First-principles data

compound; space group; system; observed; functional; result
L12 Ag3Au; Pm-3m, cubic; -; -; LDA; "electronic density of states near the Fermi level (within about 0.2 eV) 0.254 states/eV per atom; average vF 11.14 10⁵ m/s"
Ni3Sb; P63/mmc, hexagonal; -; -; r²SCAN; electronic density of states near the Fermi level (within about 0.2 eV) 0.744 states/eV per atom
Hf3Co3Ge2Si; P-62m, hexagonal; -; -; LDA; electronic density of states near the Fermi level (within about 0.2 eV) 0.715 states/eV per atom
BaMnAu2; P4/mmm, tetragonal; -; -; LDA; "electronic density of states near the Fermi level (within about 0.2 eV) 0.678 states/eV per atom; average vF 4.615 10⁵ m/s; spin polarisation of the electronic states near the Fermi level -43.15 %; maximum atom-resolved spin moment 3.895 μ_B"
VMoN2; P-6m2; -; -; PBEsol; "electronic density of states near the Fermi level (within about 0.2 eV) 0.463 states/eV per atom; average vF 4.302 10⁵ m/s"
Ta2AsP; Imm2; -1% biaxial strain in the (001) plane; -; vdW-DF-C09; "electronic density of states near the Fermi level (within about 0.2 eV) 0.137 states/eV per atom; E(ε) − E(0) 3.804 meV atom⁻¹; avg. in-plane stress (+ = tension) -3.736 GPa"
Hf3Ta3C4; P-3m1, trigonal; at 5 GPa; -; PBE; electronic density of states near the Fermi level (within about 0.2 eV) 0.437 states/eV per atom
D022 VNi3; -; at 6 GPa; -; PBE; "electronic density of states near the Fermi level (within about 0.2 eV) 0.650 states/eV per atom; average vF 2.782 10⁵ m/s"
MnFeNi6; P4/mmm, tetragonal; -; -; r²SCAN; "electronic density of states near the Fermi level (within about 0.2 eV) 0.493 states/eV per atom; spin polarisation of the electronic states near the Fermi level -46.46 %; maximum atom-resolved spin moment 3.754 μ_B"
WC-type niobium(III) nitride; -; -; "NbN (hexagonal epsilon-NbN, P63/mmc): shear modulus 200.5 GPa (ceramic, 300 K, ultrasonic interferometry); NbN (ε, hexagonal, P63/mmc): Young's modulus 483.4 GPa"; r²SCAN; "electronic density of states near the Fermi level (within about 0.2 eV) 0.084 states/eV per atom; Voigt–Reuss–Hill shear modulus 226.7 GPa; Hill-averaged Young's modulus 553.9 GPa; second-order elastic constant C11 600.8 GPa; second-order elastic constant C12 216.0 GPa; second-order elastic constant C13 137.9 GPa"
PbCaRu2O6; I-42m; -; -; PBE; "electronic density of states near the Fermi level (within about 0.2 eV) 0.552 states/eV per atom; spin polarisation of the electronic states near the Fermi level -40.45 %; maximum atom-resolved spin moment 0.946 μ_B"
SrIr2; Fd-3m; -; -; PBE; electronic density of states near the Fermi level (within about 0.2 eV) 1.053 states/eV per atom
PdAuSn8; C222, orthorhombic; -3% uniaxial strain along [010]; -; revPBE; electronic density of states near the Fermi level (within about 0.2 eV) 0.416 states/eV per atom
LuHgSn; F-43m, cubic; on the lattice of LuAuSn; -; optB88-vdW; "electronic density of states near the Fermi level (within about 0.2 eV) 0.584 states/eV per atom; average vF 5.979 10⁵ m/s"
Mn3Fe3Ga2; C2/m, monoclinic; +2.4% biaxial strain in the (010) plane, other dimensions held; -; PBEsol; "electronic density of states near the Fermi level (within about 0.2 eV) 0.960 states/eV per atom; spin polarisation of the electronic states near the Fermi level -1.88 %; maximum atom-resolved spin moment 2.079 μ_B; avg. in-plane stress (+ = tension) 8.156 GPa"
TaTi3Si4; Pmmm, orthorhombic; -; -; PBEsol; electronic density of states near the Fermi level (within about 0.2 eV) 0.597 states/eV per atom
HfZrGa6; I4mm, tetragonal; -; -; RPBE; electronic density of states near the Fermi level (within about 0.2 eV) 0.225 states/eV per atom
MoTi; Pm-3m, cubic; -; -; BLYP; "electronic density of states near the Fermi level (within about 0.2 eV) 1.847 states/eV per atom; average vF 3.968 10⁵ m/s; second-order elastic constant C11 195.1 GPa; second-order elastic constant C12 142.1 GPa; second-order elastic constant C44 -10.83 GPa"
SnGe2C; R3m; -; -; rev-vdW-DF2; electronic density of states near the Fermi level (within about 0.2 eV) 0.063 states/eV per atom
WCo3PtNi3; P-4m2, tetragonal; -; -; r²SCAN; "electronic density of states near the Fermi level (within about 0.2 eV) 0.782 states/eV per atom; spin polarisation of the electronic states near the Fermi level -25.46 %; maximum atom-resolved spin moment 1.681 μ_B"
WMoN2; P-3m1, trigonal; -1.5% uniaxial strain along [0001]; -; PBE; "electronic density of states near the Fermi level (within about 0.2 eV) 0.440 states/eV per atom; average vF 7.271 10⁵ m/s; E(ε) − E(0) 4.857 meV atom⁻¹; uniaxial stress (tension positive) -10.05 GPa"
Sn3CGe2; I-4m2, tetragonal; -; -; PBE; electronic density of states near the Fermi level (within about 0.2 eV) 0.178 states/eV per atom
GeScInSe4; I-4m2, tetragonal; -2% uniaxial strain along [001]; -; PBEsol; "electronic density of states near the Fermi level (within about 0.2 eV) 0.198 states/eV per atom; E(ε) − E(0) 3.469 meV atom⁻¹; uniaxial stress (tension positive) -2.329 GPa"
AgCuAl2; Cm, monoclinic; +1.6% uniaxial strain along [001]; -; r²SCAN; "electronic density of states near the Fermi level (within about 0.2 eV) 0.310 states/eV per atom; average vF 10.08 10⁵ m/s"